Simulation summary

[PW91] B2 TiAu (Pm-3m): V/N = 17 Å^3/atom [expt.: volume = 17.23 Å³/atom (diffraction)]
[MACE-MPA-0 (machine-learned potential)] RbKLa2Te4 (C2/m), +0.5% uniaxial strain along [001]: V/N = 41 Å^3/atom
[LDA] rhombohedral InBSb₂ (R3m): V/N = 25 Å^3/atom
[PBE] Sr2TaSnO6 (P4/mmm), at 1.5 GPa: V/N = 14 Å^3/atom
[r²SCAN+D3(BJ)] hexagonal GaSe (P6₃/mmc), starting model isostructural with NiAs: V/N = 20 Å^3/atom [expt.: GaSe (P-6m2): volume = 24.14 Å³/atom (diffraction)]
[PBEsol] α-quartz SiO₂ (P3₂21), +1% isotropic strain within the (0001) plane: V/N = 13 Å^3/atom [expt.: unstrained SiO2 (P3221): volume = 12.57 Å³/atom (diffraction)]
[r2SCAN] orthorhombic WRuIrPt (Pmm2): V/N = 15 Å^3/atom
[PBEsol] tetragonal SnGeO₄ (I4₁/a): V/N = 10 Å^3/atom
[PET-OMat-S (machine-learned potential)] hexagonal BaSr₂Cl₆ (P6̄), -1.5% isotropic strain within the (0001) plane: V/N = 27 Å^3/atom
[PBE] tetragonal TlTe (I4/mcm), +1% isotropic strain within the (100) plane: V/N = 35 Å^3/atom [expt.: unstrained TlTe (I4/mcm): volume = 32.37 Å³/atom (diffraction)]
[MACE-MPA-0 (machine-learned potential)] cubic TiPdZn₂ (Fm3̄m): V/N = 15 Å^3/atom
[PBEsol] monoclinic CeHf₃Si₄ (Pm), under uniaxial strain of -0.5% in the [100] direction: V/N = 18 Å^3/atom
[PET-OMAD-S (machine-learned potential)] rhombohedral AlIn₃O₆ (R3): V/N = 12 Å^3/atom
[PBE] hexagonal MoP (P6̄m2): V/N = 15 Å^3/atom [expt.: volume = 14.35 Å³/atom (diffraction)]
[PBEsol] trigonal Sn₃Pb₅Si₄ (P3m1): V/N = 29 Å^3/atom
[MACE-MPA-0 (machine-learned potential)] rhombohedral CdAuAlSe₄ (R3m): V/N = 26 Å^3/atom
[PBEsol] rhombohedral GeSi₃ (R3m), +1% isotropic strain within the (0001) plane: V/N = 21 Å^3/atom
[MACE-MPA-0 (machine-learned potential)] orthorhombic CoNi₇Al₈ (Pmmm), +1% isotropic strain within the (001) plane: V/N = 12 Å^3/atom
[LDA] cubic PtNiSi (F4̄3m), under 10 GPa: V/N = 13 Å^3/atom
[PET-MAD-S 1.6 (machine-learned potential)] B1 CaS, under 6 GPa: V/N = 21 Å^3/atom [expt.: CaS (Fm-3m) at ambient pressure: volume = 23.03 Å³/atom (diffraction)]
[r2SCAN] orthorhombic In₂GaS₃ (Immm): V/N = 21 Å^3/atom
[PET-OMat-S (machine-learned potential)] rhombohedral Fe₂Co₄CdSi (R3̄m): V/N = 12 Å^3/atom
[PBEsol] tetragonal PtCdSeTe (P4/mmm): V/N = 22 Å^3/atom
[LDA] rhombohedral Ag₃CuCl₂Br₂ (R3̄m), under 3 GPa: V/N = 18 Å^3/atom